Simulation summary

DFT (PBEsol) predicts that LiCrS2 (C2/m, No. 12) (uniaxial [001] strain of +0.5%) has a total magnetic moment per atom of 0.00 μB per atom.
SevenNet-0 (machine-learned potential) gives SnSi5C6 (C2, No. 5) a Voigt–Reuss–Hill shear modulus of 110.4 GPa, a Young's modulus (Voigt–Reuss–Hill average) of 280.2 GPa, a Poisson's ratio (Voigt–Reuss–Hill average) of 0.269, a H_V (empirical estimate) of 16.68 GPa, a polycrystalline longitudinal elastic wave velocity v_l of 9.312 km/s and an isotropic aggregate V_S of 5.237 km/s.
DFT (PBEsol) gives Co2AgCu2 (C2/m, No. 12) (uniaxial [001] strain of +2%) a density of electronic states g(E) within roughly 0.2 eV on either side of the Fermi level of 0.927 states/eV per atom, a spin polarization near the Fermi level of -66.19 %, a largest local magnetic moment (spin contribution) of 1.628 Bohr magnetons, an E_strain of 0.680 meV per atom and an axial stress under uniaxial loading (tensile positive) of 0.945 GPa.
MACE-MPA-0 (machine-learned potential) predicts that KBiHf2O6 (I-42m) has a lowest optical phonon frequency at Γ (imaginary shown as negative) of -123.3 cm^-1.
DFT (PBEsol) gives HfZrNbN3 (I4mm, No. 107) ((001) plane strained biaxially by -0.8%) a density of electronic states g(E) within roughly 0.2 eV on either side of the Fermi level of 0.351 states/eV per atom, an E_strain of 3.450 meV per atom and a direction-averaged in-plane stress σ_ip (positive for tension) of -6.053 GPa.
DFT (PBE) predicts that Rb5NaSe3 (P-62m, No. 189) has a calculated smallest direct gap of 1.079 eV.
DFT (PBE) predicts that InGaO3 (R-3, No. 148) ((0001) plane strained biaxially by -2.4%) has a calculated bandgap energy of 1.89 eV. Experimentally, unstrained InGaO3 (β-Ga2O3 type, C2/m) has a band gap of 3.3 eV (approximate).
DFT (PBE) gives ScIn2BN4 (Pm) a mean atomic volume of 13.0 Å3/atom.
r2SCAN meta-GGA gives bcc Sn (Im-3m, No. 229) a density of electronic states g(E) within roughly 0.4 eV on either side of the Fermi level of 0.559 states/eV per atom.
DFT (PBE) gives Pb3Si (R3m, No. 160) a formation energy of 0.40 eV per atom.
PET-OMat-S (machine-learned potential) predicts that Cd2SnGeAs4 (Aem2, No. 39) has a Voigt–Reuss–Hill shear modulus of 21.86 GPa, a Young's modulus (Voigt–Reuss–Hill average) of 56.56 GPa, a highest zone-center phonon frequency of the computed cell of 251.3 cm^-1, an E − E(I-4 ordering) of 29.04 meV per atom, a Poisson's ratio (Voigt–Reuss–Hill average) of 0.293 and a polycrystalline longitudinal elastic wave velocity v_l of 3.768 km/s.
SevenNet-0 (machine-learned potential) predicts that Sc2AlGaO6 (Cm, No. 8) has a mean atomic volume of 11.9 Å3/atom.
DFT (PBEsol) gives YTaO4 (P4/nbm) a density ρ of 7.760 g/cm^3, a mean nearest-neighbour distance of 1.966 Å, a length of lattice vector a of 5.309 Å, a length of lattice vector c of 5.070 Å and a mean Y-site bond distance (CN = 6) of 2.332 Å. Experiment gives YTaO4 (phase not stated) a density of 7.5 g/cm³ (Nb-activated phosphor).
PBE+D3 gives Ca4SeTe3 (P-4m2) a hole eff. mass (directional harmonic avg.) of 1.110 m_0.
DFT (PBEsol) gives GeSb2Se2Te2 (R-3m, No. 166) ((0001) plane strained biaxially by -1.5%) a mean atomic volume of 26.0 Å3/atom.
DFT (PBEsol) gives Al3As2Sb (P3m1, No. 156) (uniaxial [1-100] strain of +1.5%) a calculated bandgap energy of 0.23 eV.
r2SCAN meta-GGA gives a sheet of ZnSnCl6 (at the lattice parameters of ZnGeCl6) an electron affinity (EA) of 4.49 eV.
DFT (PBEsol) predicts that Ir4GeSi3 (Pmc2_1, No. 26) has a density ρ of 13.37 g/cm^3, a mean nearest-neighbour distance of 2.428 Å, a length of lattice vector a of 3.286 Å, a b-axis lattice constant of 12.59 Å, a length of lattice vector c of 5.558 Å and a mean Ir-site bond distance (CN = 10) of 2.666 Å.
HSE06@PBE predicts that SnCdO2 (P4mm) has a calculated bandgap energy of 1.06 eV.
rev-vdW-DF2 gives MoTiTe4 (P-3m1, No. 164) a formation energy of -0.37 eV per atom.
DFT-LDA predicts that Ta2W3N5 (Cm, No. 8) (remark: doubtful: it includes the strain energy of another functional's geometry) has a formation energy of -0.92 eV per atom.
DFT (PBEsol) predicts that RbSO2F (P21/m) (+1% biaxial strain in the (001) plane) has a mean atomic volume of 19.4 Å3/atom. Measurements on unstrained RbSO2F (P21/m) find a volume of 19.46 Å³/atom (diffraction).
PET-OMat-S (machine-learned potential) predicts that Al5P3Sb2 (R3m) (remark: without LO-TO splitting) has a highest Γ-point phonon frequency of 425 cm^-1.
r2SCAN meta-GGA predicts that BaPbSn2O6 (P4/mmm) has a mean atomic volume of 13.9 Å3/atom.